Formula & Symmetry & System & Theory & Remark & Result & expt. \\
\hline
VCr2Pt8(001) & Immm & 5.8 Å thin film & r²SCAN+rVV10 & - & work function 5.08 eV & - \\
CaFePN & P4/nmm & (100) surface, 5.4 Å film & HSE06 & doubtful & work function 3.19 eV & - \\
VNbO4 & Pmma & neutral H in an interstitial position (H_i), 24 atoms/cell & PBEsol+DMFT & - & largest lasting moment of a d shell in the paramagnet 1.618 μB; largest instantaneous moment of a d shell 2.058 μB & - \\
Ba2Rh & P-3m1 & neutral H in an interstitial position (H_i), 36 atoms/cell & LDA & - & density of states within about 0.4 eV of the Fermi level 0.567 states/eV per atom & - \\
CaMgP2Se6 & - & neutral Se vacancy defect (Vac_Se) in a sheet, 30 atoms per supercell, pure elements as reference & AM05 & doubtful: it includes the strain energy of another functional's geometry & formation energy 1.05 eV & - \\
1T-PtSe2 & P-3m1 & Te substituting for Pt, 1 in 9 & rev-vdW-DF2 & - & density of states within about 0.4 eV of the Fermi level 0.312 states/eV per atom & - \\
V3P(100) & I-4 & 11.6 Å thin film & HSE12s & - & density of states within about 0.2 eV of the Fermi level 0.414 states/eV per atom & - \\
rocksalt TaC & Fm-3m & Sb dopant on a Ta site (Sb_Ta), substituted fraction x = 1/27 & SG4 & - & density of states within about 0.4 eV of the Fermi level 0.281 states/eV per atom & - \\
CdHg3Zn2S6 & P3m1 & neutral S vacancy defect (Vac_S) (site 6 of 6), 36 atoms per supercell, pure elements as reference & PBEsol & - & formation energy 2.19 eV & - \\
FePt4Pd & P4/mmm & - & PET-OMat-S (machine-learned potential) & - & volume 15.0 Å³ per atom & - \\
LaBS3(100) & P21/m & 15.1 Å thin film & r²SCAN & - & ionization energy 5.80 eV & - \\
CaAu2Zn5(010) & Immm & 11.1 Å thin film & r²SCAN & - & work function 3.93 eV & - \\
ScRhNi4 & F-43m & neutral Rh vacancy defect (Vac_Rh), 24 atoms per supercell, pure elements as reference & r²SCAN & - & formation energy 1.81 eV & - \\
Sr2SnSe4 & Ama2 & P dopant on a Se site (P_Se) (4-fold site), substituted fraction x = 1/16 & TASK & - & net spin moment of the cell 1 μB; largest spin moment on one atom 0.307 μB & - \\
Pt4Sn(101) & I4/m & 10.2 Å thin film & r²SCAN & - & surface energy 1.53 J/m² & - \\
HfSe5 & Cmcm & neutral Hf vacancy defect (Vac_Hf), Hf-rich environment, 36 atoms per supercell & LDA & doubtful: it includes the strain energy of another functional's geometry & formation energy 6.64 eV & - \\
D03 Fe3Ga & Fm-3m & - & LDA & - & density of states within about 0.4 eV of the Fermi level 1.058 states/eV per atom; spin polarisation near the Fermi level -28.97 %; largest spin moment on one atom 2.350 μB & ordered moment 1.7 μB (for Fe) \\
Ca2MgRh3 & P63/mmc & - & MACE-MPA-0 (machine-learned potential) & - & bulk modulus 84 GPa & - \\
Rh2In2Sn & - & (10-10) film, about 8 Å thick (on the ordered crystal's own axes), with Ga for the outermost In & HSEsol+SOC & - & density of states within about 0.2 eV of the Fermi level 0.357 states/eV per atom & - \\
BaSnO3 & I4/mcm & - & r²SCANh & - & calculated widest gap near the Fermi level 2.508 eV; calculated gap between filled and empty levels 2.508 eV & BaSnO3 (perovskite, Pm-3m): band gap 3.1 eV \\
Mg3PdCu & Cmcm & neutral Mg vacancy defect (Vac_Mg) (site 3 of 3), 30 atoms/cell & HSE06 & - & density of states within about 0.4 eV of the Fermi level 0.298 states/eV per atom & - \\
YCuS2 & P21/c & neutral H in an interstitial position (H_i), 32 atoms per supercell, pure elements as reference & PBEsol & - & formation energy 1.23 eV & - \\
TaWGe(10-10) & P-62m & 12.2 Å thin film & r²SCAN+SOC & - & density of states within about 0.2 eV of the Fermi level 0.498 states/eV per atom & - \\
TaNb2Co9 & - & (0001) surface slab, with a thickness of about 12 Å, orientation given in the ordered crystal's own axes & optB86b-vdW & - & magnetic moment 0.45 μB per atom & - \\
CdZn7S7Se & P3m1 & Sb substituting for Se, 1 in 4 & PBEsol & - & substitution energy 2.09 eV & - \\
IrSbTe & Pca21 & - & MACE-MPA-0 (machine-learned potential) & - & bulk modulus 122 GPa & - \\
In4Al3PAs6 & R3m & Ti substituting for In (site 1 of 4), 1 in 12 & LDA & - & net spin moment of the cell 0.958 μB; largest spin moment on one atom 0.782 μB & - \\
BeCd2Te3 & Cmc21 & - & GLLB-SC & - & hole mass (harmonic mean over directions) 0.309 m_e & - \\
HfCrCo & Amm2 & Mn dopant on a Co site (Mn_Co) (next to 2 Co, 4 Cr and 6 Hf), substituted fraction x = 1/12 & r²SCAN-L & - & density of states within about 0.4 eV of the Fermi level 1.092 states/eV per atom & - \\
Ti6InBi & Pm-3 & neutral Bi vacancy defect (Vac_Bi), 32 atoms per supercell, pure elements as reference & BEEF-vdW & doubtful: it includes the strain energy of another functional's geometry & formation energy 3.17 eV & - \\
W3ReS7Se & P3m1 & Te dopant on a S site (Te_S) (site 7 of 7), substituted fraction x = 1/21 & rev-vdW-DF2 & doubtful: it includes the strain energy of another functional's geometry & substitution energy 1.67 eV & - \\
CsAgRuBr6 & P312 & - & PET-OMat-S (machine-learned potential) & - & shear modulus (Hill average) 3.42 GPa; Young's modulus (Hill average) 9.29 GPa; elastic constant C11 19.32 GPa; elastic constant C12 12.31 GPa; elastic constant C13 6.66 GPa; elastic constant C33 12.20 GPa & - \\